DFT-HSE06 predicts that MgZnSn$_{3}$O$_{8}$ (P6$_{3}$mc, #186) has a formation energy of -1.78 eV/atom. DFT-r2SCAN gives NiTe (R-3m, #166) a formation energy of -0.11 eV/atom. Experiment gives NiTe (P63/mmc) a formation enthalpy of -38 kJ/mol (298 K). DFT-r2SCAN gives Ag$_{2}$ZnO$_{2}$ (P2$_{1}$/c, #14) a formation energy of -0.68 eV/atom. r2SCAN+rVV10 predicts that Ra$_{3}$Sn$_{2}$O$_{5}$S$_{2}$ (I4/mmm, #139) has a formation energy of -2.23 eV/atom. DFT-HSE06 gives NaGaSnP2 (P63mc) a formation energy of -0.40 eV/atom. DFT-r2SCAN gives PON (Cc, #9) a formation energy of -1.28 eV/atom. As measured, PON (alloy, I-42d) has a formation enthalpy of -1.284 eV/atom (298 K, high-temperature solution calorimetry in sodium molybdate melt). DFT-r2SCAN gives CsZn2GeP3 (Ama2, no. 40) a formation energy of -0.39 eV/atom. vdW-DF3-opt2 predicts that KTa$_{2}$RuSe$_{3}$ (P2$_{1}$/m, #11) has a formation energy of -0.75 eV/atom. DFT-r2SCAN gives Cu$_{3}$In (P6$_{3}$/mmc, #194) a formation energy of -0.01 eV/atom. DFT-r2SCAN gives Zr$_{7}$N$_{8}$ (Fm-3m, #225) a formation energy of -1.87 eV/atom. r2SCAN+U gives BaPrCuFeO$_{5}$ (P4mm, #99) a formation energy of -2.42 eV/atom. r2SCAN+U predicts that rutile NiF2 (P42/mnm) has a formation energy of -2.31 eV/atom. In the lab, NiF2 (P42/mnm) shows a formation enthalpy of -651 kJ/mol (298 K, thermochemical tables). DFT-r2SCAN gives Ba$_{6}$IrSb (R3, #146) a formation energy of -0.44 eV/atom. DFT-r2SCAN gives Mn$_{3}$FeNi$_{6}$ (P4/mmm, #123) a formation energy of -0.16 eV/atom. r2SCAN+rVV10 gives CrAlP (I4mm, #107) a formation energy of -0.33 eV/atom. DFT-r2SCAN gives ThCuSi (P63/mmc) a formation energy of -0.68 eV/atom. r2SCANh gives delafossite LuAgO2 (R-3m) a formation energy of -2.49 eV/atom. HSE06+D3 gives Sn5W2S13 (P312) a formation energy of -0.58 eV/atom. DFT-r2SCAN predicts that LaDyO3 (P3m1) has a formation energy of -3.75 eV/atom. DFT-r2SCAN gives MgGa$_{2}$SiN$_{4}$ (R-3, #148) a formation energy of -0.71 eV/atom. r2SCAN+rVV10 predicts that YIrTe (F-43m, #216) has a formation energy of -1.00 eV/atom. DFT-r2SCAN gives Ag$_{4}$CdP$_{12}$ (Pbcn, #60) a formation energy of -0.07 eV/atom. DFT-r2SCAN predicts that Ba2GaPSe2 (Pnma) has a formation energy of -1.59 eV/atom. r2SCAN+rVV10 gives Sr$_{2}$RuPbC$_{24}$H$_{24}$Cl$_{8}$ (P-1, #2) a formation energy of -0.45 eV/atom. DFT-r2SCAN gives Bi2Pd3Au4Te6 (P-3m1) a formation energy of -0.12 eV/atom. DFT-r2SCAN predicts that Cu$_{2}$Ag$_{6}$Zn$_{3}$Si$_{2}$ (Cmmm, #65) has a formation energy of 0.05 eV/atom. DFT-r2SCAN predicts that HfSnO$_{4}$ (P2$_{1}$/c, #14) has a formation energy of -2.81 eV/atom. DFT-r2SCAN predicts that Mg$_{3}$Pd$_{5}$Cu (I4mm, #107) has a formation energy of -0.54 eV/atom. DFT-r2SCAN gives MnSiN$_{2}$ (Pna2$_{1}$, #33) a formation energy of -1.04 eV/atom. r2SCAN+rVV10 predicts that AlSb (P6$_{3}$mc, #186) has a formation energy of -0.24 eV/atom. When AlSb (F-43m) is measured, the formation enthalpy is -50.4 kJ/mol, or -0.2612 eV/atom (298 K, tabulated standard enthalpy). DFT-r2SCAN gives YTaNb$_{2}$O$_{6}$ (Cmcm, #63) a formation energy of -2.99 eV/atom. DFT-r2SCAN predicts that Li$_{2}$Ba$_{6}$AgRe$_{3}$N$_{12}$ (P2$_{1}$/m, #11) has a formation energy of -0.90 eV/atom.